First-principles data

formula, symmetry, system, method, result, expt.
Na2ZnBr4, Pnma, -1.5% biaxial strain in the (001) plane, DFT-r2SCAN, lattice parameter along the a axis 14.26 Å; b lattice parameter 8.327 Å; length of lattice vector c 6.811 Å; density ρ 3.539 g/cm3; average nearest-neighbor distance 2.555 Å; minimum first-shell distance around Na 2.903 Å, "Na2ZnBr4 (Pnma): a = 14.463, b = 8.53, c = 6.766 Å (diffraction, on the paper's own axes)"
ZrHfSrBaO₆, "Pmmm, #47", uniaxial strain ε = +1% along [001], DFT-PBEsol, lattice parameter along the a axis 4.136 Å; b lattice parameter 5.837 Å; length of lattice vector c 5.920 Å; density ρ 6.862 g/cm3; average nearest-neighbor distance 2.239 Å; minimum first-shell distance around O 2.068 Å, -
Mn₂SeTe, "P6̄m2, #187", -1.6% equibiaxial strain in (0001), DFT-PBE, lattice parameter along the a axis 3.858 Å; length of lattice vector c 6.417 Å; density ρ 6.353 g/cm3; average nearest-neighbor distance 2.712 Å; minimum first-shell distance around Mn 2.677 Å; maximum distance from Mn to its first-shell neighbors 2.971 Å, -
Sb₄P₃I₃, "Pm, #6", under 3 GPa pressure, DFT-PBEsol, lattice parameter along the a axis 11.34 Å; b lattice parameter 3.868 Å; length of lattice vector c 11.99 Å; density ρ 6.072 g/cm3; average nearest-neighbor distance 2.747 Å; minimum first-shell distance around Sb 2.565 Å, -
PtRbCsCl₆, "F4̄3m, #216", under 1.5 GPa pressure, DFT-PBE, lattice parameter along the a axis 10.03 Å; density ρ 4.128 g/cm3; average nearest-neighbor distance 2.613 Å; minimum first-shell distance around Cs 3.548 Å; maximum distance from Cs to its first-shell neighbors 3.548 Å; volumetric change -10.29 %, -
NbMo3S8, Pmm2, -, r2SCAN+D3(BJ), lattice parameter along the a axis 3.215 Å; b lattice parameter 12.16 Å; length of lattice vector c 5.570 Å; density ρ 4.858 g/cm3; average nearest-neighbor distance 2.410 Å; minimum first-shell distance around Nb 2.433 Å, -
Co₉NbTa₂, "P4/mmm, #123", under 15 GPa pressure, DFT-PBE, lattice parameter along the a axis 3.567 Å; length of lattice vector c 10.70 Å; density ρ 12.02 g/cm3; average nearest-neighbor distance 2.520 Å; minimum first-shell distance around Nb 2.518 Å; maximum distance from Nb to its first-shell neighbors 2.522 Å, -
Hf₂InLiO₆, "R3, #146", -, DFT-PBEsol, lattice parameter along the a axis 5.376 Å; length of lattice vector c 14.44 Å; density ρ 7.923 g/cm3; average nearest-neighbor distance 2.042 Å; minimum first-shell distance around O 2.019 Å; maximum distance from O to its first-shell neighbors 2.243 Å, -
MnP-type FeP, Pnma, -, DFT-PBE, lattice parameter along the a axis 5.159 Å; b lattice parameter 3.049 Å; length of lattice vector c 5.771 Å; density ρ 6.353 g/cm3; average nearest-neighbor distance 2.227 Å; minimum first-shell distance around P 2.227 Å, "a = 5.197, b = 3.099, c = 5.794 Å (orthorhombic MnP-type, 300 K, Pnma setting, diffraction, on the paper's own axes), density 6.24 g/cm³ (X-ray)"
Ti₂ZrHfN₄, "Cm, #8", uniaxial strain ε = +1.5% along [010], DFT-PBEsol, lattice parameter along the a axis 10.22 Å; b lattice parameter 3.145 Å; length of lattice vector c 5.361 Å; density ρ 8.243 g/cm3; average nearest-neighbor distance 2.138 Å; minimum first-shell distance around N 2.106 Å, -
Ga₂CoRu, "P4/mmm, #123", under 6 GPa pressure, DFT-PBE, lattice parameter along the a axis 2.947 Å; length of lattice vector c 5.829 Å; density ρ 9.822 g/cm3; average nearest-neighbor distance 2.528 Å; average nearest-neighbor distance at the 8-coordinate Co site 2.513 Å, -
In₂Pb₃O₅F₂, "I4/mmm, #139", -, DFT-PBEsol, lattice parameter along the a axis 4.160 Å; length of lattice vector c 21.62 Å; density ρ 8.603 g/cm3; average nearest-neighbor distance 2.265 Å, -